DFT results

| Compound | Space group | Method | Remark | V/N [Å^3/atom] | lab value |
|---|---|---|---|---|---|
| Ba2ZrTaO6 | Fm-3m | DFT (r2SCAN) | - | 14 | - |
| rutile tin dioxide | P4_2/mnm, #136 | DFT (PBE) | - | 12 | volume = 11.92 Å³/atom (diffraction) |
| monoclinic aluminum phosphide | C2/m, #12 | DFT (PBE) | - | 22 | - |
| rhombohedral Co4Si3Ge | R3, #146 | DFT (r2SCAN) | - | 11 | - |
| In3GaTe4 | I422 | DFT (r2SCAN) | - | 32 | - |
| Sc2GaAlO6 | R3 | TPSS | - | 10 | - |
| tetragonal YInN2 | P4/nmm, #129 | DFT (PBE) | - | 14 | - |
| fcc cobalt | - | SevenNet-0 (machine-learned potential) | - | 11 | volume = 11.13 Å³/atom (diffraction) |
| orthorhombic Cs2LiCl3 | Cmcm, #63 | PET-OMAD-S (machine-learned potential) | - | 30 | - |
| L12 AlFe3 | - | MACE-MPA-0 (machine-learned potential) | - | 12 | - |
| cubic gallium nitride | - | WC | - | 12 | GaN (P63mc): volume = 11.52 Å³/atom (diffraction) |
| orthorhombic TaW | Cmme, #67 | DFT (PBEsol) | - | 17 | - |
| SiGe2N4 | Imma | DFT (PBEsol) | - | 9 | - |
| cubic MnFeIn4O8 | F-43m, #216 | DFT (PBEsol) | not the ground state | 13 | - |
| monoclinic InGa2Al3As6 | Cm, #8 | DFT (PBEsol) | - | 24 | - |
| hexagonal gallium telluride | - | PBE+D3(BJ) | - | 30 | GaTe (C2/m): volume = 29.94 Å³/atom (diffraction) |
| Si | Ia-3 | Tersoff (force field) | - | 18 | volume = 18.26 Å³/atom (diffraction) |
| orthorhombic CdInGaO4 | Imma, #74 | PW91 | - | 13 | - |
| rhombohedral AgInSSe | R3m, #160 | PET-MAD-S 1.6 (machine-learned potential) | - | 21 | - |
| cubic BTO | Pm-3m, #221 | DFT (PBEsol) | - | 13 | volume = 13.14 Å³/atom (298 K, diffraction) |
| trigonal BeZn2S3 | P3m1, #156 | PET-MAD-S 1.6 (machine-learned potential) | - | 18 | - |
| wurtzite CdS | P63mc | DFT (PBE) | - | 26 | volume = 25.12 Å³/atom (diffraction) |
| ZrNCl | R-3m | DFT (LDA) | - | 16 | volume = 17.29 Å³/atom (diffraction) |
| Si3C | R3m | MEAM (force field) | doubtful: it relaxed to a cell whose proportions differ from the given one's by over 8% | 15 | - |
| tetragonal PdPtS2 | I4_122, #98 | r²SCAN+rVV10 | - | 19 | - |
| LaMgSi | I41md | PET-OMat-S (machine-learned potential) | - | 25 | - |
| tetragonal Si2GeC | P-4m2, #115 | SevenNet-l3i5 (machine-learned potential) | - | 15 | - |
| orthorhombic Ti4Ta2HfVSi8 | Cmmm, #65 | AM05 | - | 15 | - |
| LiNbO3-type lithium tantalate | - | PET-OMat-S (machine-learned potential) | - | 11 | volume = 10.57 Å³/atom (293 K, diffraction) |
| tetragonal PbSnTe2 | P4/mmm, #123 | DFT (r2SCAN) | - | 34 | - |
| Li2TaNbO6 | R3 | DFT (PBE) | - | 11 | - |
| EuGe2-type strontium digermanide | - | DFT (r2SCAN) | - | 25 | volume = 25.11 Å³/atom (diffraction) |